Crystal & Symmetry & Case & Method & Remark & Result & lab value \\
\hline
Zr$_6$Ge$_2$N & P$\bar{3}$1m & -2% biaxial strain in the (11-20) plane & HISS & - & theoretical band gap 0.00 eV & - \\
ScGaNb$_2$O$_8$ & P$\bar{1}$ & +3% biaxial strain in the (010) plane & r2SCAN & - & unit cell dimension a 4.866 Å; b 5.484 Å; lattice parameter c 10.35 Å; crystallographic density D$_x$ 5.151 g/cm^3; average nearest-neighbour interatomic distance 1.951 Å; shortest Ga nearest-neighbour distance 1.989 Å & - \\
Ta$_4$CdC$_3$ & P6$_3$/mmc & - & r2SCAN & - & enthalpy of formation -0.60 eV atom⁻¹ & - \\
Cu3AgZn2Si2Te8 & C2 & - & r2SCAN & - & atomic volume 27.4 Å3/atom & - \\
CsNaTlBi & R3m & - & optB86b-vdW & - & electron effective mass 0.32 m_e & - \\
Hf$_2$Ir$_2$Co$_2$InSn & P$\bar{4}$m2 & - & PBEsol & - & electronic density of states near the Fermi level (within about 0.2 eV) 0.711 states/eV per atom; near-E$_F$ spin polarization -14.43 %; largest atomic spin magnetic moment 1.029 Bohr magnetons & - \\
Nb2PtAl3 & R-3m & - & MACE-MPA-0 (machine-learned potential) & without LO-TO splitting & ω$_{max}$(Γ) 375 cm^-1 & - \\
antifluorite Li2Te & Fm-3m & - & MACE-MPA-0 (machine-learned potential) & - & bulk modulus B 25 GPa & - \\
NbSn$_2$Se$_4$Te$_2$ & P3m1 & - & rev-vdW-DF2 & - & enthalpy of formation -0.23 eV atom⁻¹ & - \\
Co$_2$CuSn$_4$ & C2/m & - & r2SCAN & - & atomic volume 20.3 Å3/atom & - \\
NaNbF$_3$ & Imma & - & N12 & doubtful: a missing or small moment may come from starting with too little spin, or none & electronic density of states near the Fermi level (within about 0.2 eV) 0.669 states/eV per atom & - \\
Cd$_3$MgO & Pm$\bar{3}$m & - & r2SCAN+rVV10 & - & enthalpy of formation -0.15 eV atom⁻¹ & - \\
B$_2$Br$_3$I$_3$ & P$\bar{6}$ & at 1 GPa & DD-r2SCANH & - & theoretical minimum direct band gap 4.828 eV & - \\
Sc$_2$W$_2$BC$_2$ & P1 & +1.6% biaxial strain in the (001) plane & LDA & - & electronic density of states near the Fermi level (within about 0.4 eV) 0.457 states/eV per atom & - \\
P4SeO7 & P-1 & at 6 GPa & HSE06+D3(BJ) & - & theoretical band gap 3.95 eV & - \\
C$_4$H$_{10}$O & P1 & - & SevenNet-0+D3(BJ) (machine-learned potential) & - & softest optical mode frequency at q = 0 (negative if unstable) 60.53 cm^-1 & - \\
In$_2$ScAlO$_6$ & C2/m & - & HSE06 & - & crystallographic density D$_x$ 6.008 g/cm^3; average nearest-neighbour interatomic distance 1.958 Å; unit cell dimension a 9.264 Å; b 5.454 Å; lattice parameter c 5.163 Å; lattice angle β of the conventional cell 122.6 deg & - \\
CrPt$_3$Se$_8$ & C2/m & - & SevenNet-l3i5 (machine-learned potential) & doubtful: it includes the strain energy of another functional's geometry & enthalpy of formation -0.40 eV atom⁻¹ & - \\
CaInVF6 & P312 & - & PBEsol & - & atomic volume 17.3 Å3/atom & - \\
C$_{15}$H$_{26}$O$_3$S & P1 & at 1.5 GPa & sX-LDA & - & theoretical band gap 5.54 eV & - \\
UV$_2$ & P6/mmm & - & PBEsol+U & - & electronic density of states near the Fermi level (within about 0.2 eV) 2.398 states/eV per atom; mean Fermi velocity ⟨v$_F$⟩ 1.985 10⁵ m/s & - \\
CrFe$_5$Al$_4$ & P4/mmm & +2.25% uniaxial strain along [001] & AM05 & - & net magnetic moment μ 0.04 μB/atom & - \\
Co$_3$CuAl$_4$ & P2/m & - & PBEsol & - & electronic density of states near the Fermi level (within about 0.2 eV) 0.550 states/eV per atom & - \\
wurtzite HgS & P63mc & - & rev-vdW-DF2 & - & bulk modulus B 54 GPa & HgS (cinnabar, P3121): bulk modulus = 19.4 GPa (powder, compressibility data) \\